First-principles data

Within DFT-r2SCAN, orthorhombic PdSb2 [#58] (+2.4% uniaxial strain along [010], other dimensions held) is found to have a DOS within ~0.2 eV of EF of 0.382 states/eV per atom, a strain energy of 7.434 meV/atom and an axial stress under uniaxial loading (tensile positive) of 3.983 GPa.
Within DFT (LDA), rhombohedral Al2PAs [#160] is found to have an E_form of -0.5 eV per atom.
Within vdW-DF2, tetragonal La2RuAgC [#123] is found to have an atomic volume of 24 A^3/atom.
Within PBEsol+D3(BJ), monoclinic ZnCdP4 [#7] (+3% shear strain between [010] and [001]) is found to have a strain energy of 2.049 meV/atom and a tangential stress of 1.062 GPa.
tetragonal Na2Li2SSe [#99] was studied in DFT-HSE06, where its computed electronic band gap equals 3.7 eV.
monoclinic Si3C [#12] (-0.75% biaxial strain in the (001) plane) was studied in DFT-PBEsol, where its DOS within ~0.2 eV of EF equals 0.261 states/eV per atom.
monoclinic NaLi5O6 [#8] was studied in PBEsol+D3, where its atomic volume equals 9 A^3/atom.
Within DFT-HSE06, cubic YAlF6 [#225] (remark: doubtful: it includes the strain energy of another functional's geometry) is found to have an E_form of -4.1 eV per atom.
monoclinic Y4InGaN6 [#10] was studied in DFT-HSE06, where its mean distance between the yttrium site and the 6 closest atoms equals 2.399 Å.
Within PBEsol+SOC, tetragonal Rh2FeAl [#123] is found to have a magnetic moment of 1.0 μ_B/atom.
orthorhombic Sr4Au4As3P [#44] was studied in DFT-PBEsol, where its average distance d_avg from As to the 2 nearest atoms equals 2.489 Å.
Within PBEsol+SOC, cubic RuIr7 [#225] is found to have a DOS within ~0.2 eV of EF of 0.886 states/eV per atom.
Within DFT-r2SCAN, tetragonal ZrTiSi [#139] is found to have an E_form of -0.8 eV per atom.
Within DFT-r2SCAN, rhombohedral Sc4In2GaN7 [#160] (remark: doubtful) is found to have a lattice thermal conductivity κL along c at room temperature of 4.416 W/m-K.
hexagonal La3CuSnSe7 [#173] (-1.2% biaxial strain in the (0001) plane) was studied in DFT-r2SCAN, where its static dielectric constant equals 17.
Within PBE0, CdZn2SSe2 [Imm2] (on the lattice of MgZn2SSe2) is found to have a computed electronic band gap of 2.9 eV.
triclinic In3Au6BiSb2 [#1] was studied in rev-vdW-DF2, where its DOS within ~0.4 eV of EF equals 0.392 states/eV per atom.
In the lab, NiTe2 (P-3m1) shows a bulk modulus of 53.3 GPa (synchrotron powder XRD at room temperature). Within DFT-r2SCAN, 1T-NiTe2 is found to have a bulk modulus K of 46 GPa.
GeSb2Se2Te2 [R-3m] (+2% biaxial strain in the (10-10) plane) was studied in DFT (LDA), where its atomic volume equals 27 A^3/atom.
Within DFT-HSE06, Cs2SrSn2S4 [C2/m] is found to have an atomic volume of 33 A^3/atom.
Within DFT-r2SCAN, orthorhombic Tl3VO4 [#44] (+1.5% uniaxial strain along [100], other dimensions held) is found to have a computed electronic band gap of 2.8 eV.
tetragonal Ni5SbTe2 [#139] (at 8 GPa) was studied in r2SCAN+rVV10, where its dilatation ΔV/V equals -9.874 %.
Within HISS, tetragonal MgCdGe2P4 [#82] (on the lattice of MgCdSi2P4) is found to have a computed electronic band gap of 2.2 eV.
Within DFT-HSE06, tetragonal Ba2MgS2Cl2 [#139] is found to have a computed electronic band gap of 3.5 eV.